Calculated properties

formula  space group  system  method  remark  result  measured
Hf2CuC  P63/mmc  -  PBEsol  -  computed energy band gap 0.00 eV  -
Rb2LiRhF6  Fm-3m  -  PBEsol  -  lowest Γ-point phonon frequency excluding acoustic modes (imaginary reported as negative) 96.29 1/cm  -
ScIrCoGa  F-43m  -  HSE06  -  E_f -0.67 eV per atom  -
HfSiO4  I41/amd, #141  at 5 GPa  PBEsol  -  lowest Γ-point phonon frequency excluding acoustic modes (imaginary reported as negative) 117.9 1/cm; lattice thermal conductivity at 300 K, averaged over x, y and z 22.19 W m-1 K-1; lattice contribution to the thermal conductivity normal to the c axis at 300 K 22.18 W m-1 K-1; κL along the c axis at 300 K 22.20 W m-1 K-1; mean phonon thermal conductivity κph at 300 K, excluding phonon-isotope scattering 22.33 W m-1 K-1  HfSiO4 (I41/amd) at ambient pressure: thermal conductivity 11 W/(m K) (polycrystal, 295 K)
RbSiH2  C2, #5  +1% biaxial strain in the (100) plane  WC  -  computed energy band gap 2.18 eV  -
CaAg5  F-43m, #216  -  vdW-DF  -  average DOS within approximately ±0.2 eV of the Fermi level 0.409 states/eV per atom  -
ZnAgCu  I4mm, #107  -  PBEsol  -  incompressibility 130 GPa  -
NiTe  R-3m, #166  -  r2SCAN+rVV10  -  lowest Γ-point phonon frequency excluding acoustic modes (imaginary reported as negative) 73.96 1/cm  -
Al3NAs2  I-4m2  -0.75% uniaxial strain along [110]  mBEEF  -  volume per atom 17.6 Å³ per atom  -
Ti3S4Se2  P3m1  -  rVV10  without LO-TO splitting  highest optical phonon frequency at Γ 358 1/cm  -
Hg2Zn2Se3Te  Cm, #8  +2.4% biaxial strain in the (001) plane  r²SCAN  -  strain energy Es 6.592 meV/atom; ⟨σ∥⟩ (tension positive) 1.590 GPa  -
RuAl3  P42/mnm, #136  -  PBEsol  -  volume per atom 17.2 Å³ per atom  -
ZrTiZn  I4mm, #107  -  N12  -  average DOS within approximately ±0.2 eV of the Fermi level 1.179 states/eV per atom; mean carrier speed at the Fermi energy 2.457 10⁵ m/s  -
α-FeSi2  -  -0.8% biaxial strain in the (001) plane  SG4  -  lowest Γ-point phonon frequency excluding acoustic modes (imaginary reported as negative) 232.3 1/cm  -
Cu2Rh3Al5  P4/mmm, #123  -  r²SCAN  -  volume per atom 13.1 Å³ per atom  -
HZnOF  Pnma  +4.5% shear strain between [100] and [010]  HSE06+BSE  -  index of refraction n at a wavelength of 589 nm accounting for electron-hole attraction 1.723  -
Sc2InS  R-3m, #166  -  PBEsol  -  volume per atom 20.2 Å³ per atom  -
D019 Fe3Ga  P63/mmc  -1.6% biaxial strain in the (10-10) plane  HSE06  -  average DOS within approximately ±0.2 eV of the Fermi level 0.382 states/eV per atom; DOS spin polarization near EF -32.08 %; largest atomic spin magnetic moment 3.080 μ_B  unstrained Fe3Ga (Fm-3m): ordered moment 1.7 μB (for Fe)
CsMgAgSe2  Cmme, #67  -  HSE06  -  computed energy band gap 3.09 eV  -
Nb2W  I4/mmm  -  HSE06  -  average DOS within approximately ±0.2 eV of the Fermi level 0.861 states/eV per atom; mean carrier speed at the Fermi energy 5.665 10⁵ m/s  -
V3Al  P4/mmm, #123  -  BEEF-vdW  -  E_f -0.16 eV per atom  -
WMoRhRu  Pmmm  -  MACE-MPA-0 (machine-learned potential)  -  volume per atom 14.9 Å³ per atom  -
Sr4HfPbO8  P2/m, #10  +2.25% shear strain between [001] and [010]  r²SCAN  -  strain energy Es 1.540 meV/atom; stress in shear 1.438 GPa  -
RbAlSi  P-6m2, #187  -  PBEsol  -  elastic Debye temperature θD 313.0 K  -
MgTaCo2  P4/mmm, #123  +0.8% biaxial strain in the (001) plane  PBEsol+DMFT  -  largest long-lived d-shell local moment in the paramagnetic state 0.348 μ_B; highest instantaneous on-site magnetic moment of the d electrons 1.436 μ_B; m*/m_band 1.625  -
V2GeN  P63/mmc, #194  -  rev-vdW-DF2  -  volume per atom 11.6 Å³ per atom  -
CsNaZnO2  C2/c, #15  -  SevenNet-0 (machine-learned potential)  -  lowest Γ-point phonon frequency excluding acoustic modes (imaginary reported as negative) 51.63 1/cm  -
Ag2InSn  Amm2, #38  -  r²SCAN  -  volume per atom 21.6 Å³ per atom  -
TiZr2Zn3  P4/mmm  -  PBEsol  -  volume per atom 16.8 Å³ per atom  -
ZnCd5Se6  C2  -  r²SCAN  -  volume per atom 24.7 Å³ per atom  -
Cu3Al  I4/mmm, #139  -  EAM (force field)  -  energy relative to the Fm-3m phase -88.23 meV/atom  -
BiGaSeO6  P312, #149  on the lattice of BiGaTeO6  PBEsol  -  lowest Γ-point phonon frequency excluding acoustic modes (imaginary reported as negative) 62.31 1/cm; relative permittivity εr (electronic contribution, averaged over directions) 5.975; long-wavelength refractive index n∞ averaged over polarisation directions 2.444; optical anisotropy Δn (ne − no) 0.018  -